DFT results

a Pourbaix diagram (r2SCAN+U, with tabulated energies of ions and oxides) predicts that Ni3TeO6 [R3] has a maximum percentage of non-O, non-H atoms lost to dissolution or gas evolution at pH 14 from 0.6 to 1.5 V of 100 % and a volume ratio of oxygen-containing solid products to the parent phase at its least stable potential between 0.6 and 1.5 V at pH 14 of 0.9.
a Pourbaix diagram (r2SCAN+U, with tabulated energies of ions and oxides) gives MgNi₂TeO₆ [R3] a maximum percentage of non-O, non-H atoms lost to dissolution or gas evolution at pH 14 from 0.6 to 1.5 V of 75 % and a volume ratio of oxygen-containing solid products to the parent phase at its least stable potential between 0.6 and 1.5 V at pH 14 of 0.4.
a Pourbaix diagram (r2SCAN+U, with tabulated energies of ions and oxides) predicts that Ni₂ScSbO₆ [R3] has a maximum percentage of non-O, non-H atoms lost to dissolution or gas evolution at pH 14 from 0.6 to 1.5 V of 75 %, a volume ratio of oxygen-containing solid products to the parent phase at its least stable potential between 0.6 and 1.5 V at pH 14 of 0.8 and a highest energy above the Pourbaix hull at pH 14 for potentials from 0.6 to 1.5 V of 0.10 eV/atom.
a Pourbaix diagram (r2SCAN+U, with tabulated energies of ions and oxides) predicts that HgCo₃O₆ [C2/m] has a maximum percentage of non-O, non-H atoms lost to dissolution or gas evolution at pH 14 from 0.6 to 1.5 V of 75 %, a volume ratio of oxygen-containing solid products to the parent phase at its least stable potential between 0.6 and 1.5 V at pH 14 of 0.0 and a highest energy above the Pourbaix hull at pH 14 for potentials from 0.6 to 1.5 V of 0.27 eV/atom.
a Pourbaix diagram (r2SCAN+U, with tabulated energies of ions and oxides) gives Ni₃Fe₃O₈ [R3̄m] a maximum percentage of non-O, non-H atoms lost to dissolution or gas evolution at pH 14 from 0.6 to 1.5 V of 25 %, a volume ratio of oxygen-containing solid products to the parent phase at its least stable potential between 0.6 and 1.5 V at pH 14 of 0.8 and a highest energy above the Pourbaix hull at pH 14 for potentials from 0.6 to 1.5 V of 0.06 eV/atom.
a Pourbaix diagram (r2SCAN+U, with tabulated energies of ions and oxides) gives barium manganate(V) [R3̄m] a maximum percentage of non-O, non-H atoms lost to dissolution or gas evolution at pH 14 from 0.6 to 1.5 V of 100 %, a volume ratio of oxygen-containing solid products to the parent phase at its least stable potential between 0.6 and 1.5 V at pH 14 of 0.3 and a highest energy above the Pourbaix hull at pH 14 for potentials from 0.6 to 1.5 V of 0.23 eV/atom.
a Pourbaix diagram (r2SCAN+U, with tabulated energies of ions and oxides) predicts that Ni3Fe2TiO8 [P4332] has a maximum percentage of non-O, non-H atoms lost to dissolution or gas evolution at pH 14 from 0.6 to 1.5 V of 33 %, a volume ratio of oxygen-containing solid products to the parent phase at its least stable potential between 0.6 and 1.5 V at pH 14 of 1.2 and a highest energy above the Pourbaix hull at pH 14 for potentials from 0.6 to 1.5 V of 0.07 eV/atom.
a Pourbaix diagram (r2SCAN+U, with tabulated energies of ions and oxides) predicts that cadmium cobaltite [Fd3̄m] has a maximum percentage of non-O, non-H atoms lost to dissolution or gas evolution at pH 14 from 0.6 to 1.5 V of 100 %, a volume ratio of oxygen-containing solid products to the parent phase at its least stable potential between 0.6 and 1.5 V at pH 14 of 0.0 and a highest energy above the Pourbaix hull at pH 14 for potentials from 0.6 to 1.5 V of 0.05 eV/atom.